crystal  space group  case  lab value  theory  average volume per atom [A^3/atom]
fcc Ti  -  -3% biaxial strain in the (110) plane  unstrained Ti (P63/mmc): volume 17.64 Å³/atom (diffraction)  optB88-vdW  16.7
InP  R-3m, No. 166  -  InP (F-43m): volume 25.41 Å³/atom (diffraction)  GFN1-xTB (tight binding)  27.7
ordered TiNiGe$_{0.5}$Si$_{0.5}$  P2$_1$/m, No. 11  +0.5% biaxial strain in the (010) plane  -  r2SCAN  13.4
ScGe$_2$SbTe$_5$  P3m1, No. 156  -  -  LDA  27.8
monoclinic HfO$_2$  -  -  volume 11.53 Å³/atom (diffraction)  PBE  11.8
Ga$_4$NAs$_3$  P3m1, No. 156  -  -  r2SCAN  19.8
La$_2$BiAlO$_6$  Fm-3m, No. 225  -  -  MACE-MPA-0 (machine-learned potential)  13.9
ordered Ga$_{0.5}$Al$_{0.5}$P  Pmc2$_1$, No. 26  +2.4% uniaxial strain along [001]  -  PBEsol  20.6
AuCuSn$_2$  P-3m1, No. 164  +1.5% uniaxial strain along [1-100]  -  PBEsol  20.3
CaIn$_2$Si$_2$O$_8$  P-3c1, No. 165  -  -  MACE-MPA-0 (machine-learned potential)  15.3
HfSnS$_4$  Cmmm, No. 65  -  -  MACE-MPA-0 (machine-learned potential)  23.0
chalcopyrite MgSiN2  I-42d  -0.8% uniaxial strain along [001]  -  PET-OMAD-S (machine-learned potential)  10.6
α-Al  -  -  volume 16.60 Å³/atom (diffraction)  r2SCAN  15.9
monoclinic BaBiO$_3$  C2/m, No. 12  +1% uniaxial strain along [010]  unstrained BaBiO3 (C2/m): volume 16.35 Å³/atom (diffraction)  PBE  17.1
HfTiO4  I-4m2  -  -  PBEsol  12.7
ordered In$_{0.5}$Al$_{0.5}$As$_{0.5}$Sb$_{0.5}$  Pmm2, No. 25  -  -  PBE+D3(BJ)  28.4